* Zn5HgSe3Te3 in P3m1, +6.75% shear strain between [11-20] and [1-100]: N12 (remark: doubtful: the gap is so narrow that the bands may be crossed or inverted) theoretical smallest direct gap 0.130 eV
* SnSSe in #12: r2SCAN+D3(BJ) theoretical smallest direct gap 1.417 eV
* GeSe2 in P41212: HSE theoretical smallest direct gap 2.468 eV, median energy of the optical transitions 5.506 eV; vs experiment: GeSe2 (P21/c): band gap = 2.74 eV (at an unstated temperature)
* hexagonal diamond (carbon): r²SCAN theoretical smallest direct gap 5.240 eV; vs experiment: C (diamond): smallest direct gap = 7.3 eV (E0' transition)
* hexagonal close-packed argon, pressure: 4 GPa: LDA theoretical smallest direct gap 8.983 eV; vs experiment: Ar (fcc, Fm-3m) at ambient pressure: band gap = 14.2 eV
* Ga₇P₆Sb in #8: r²SCAN theoretical smallest direct gap 1.157 eV
* Mg₂Zn₃Te₂O₃ in #1: CAM-B3LYP theoretical smallest direct gap 4.294 eV
* ZrS2 in P63/mmc: HSE06+D3(BJ) theoretical smallest direct gap 1.677 eV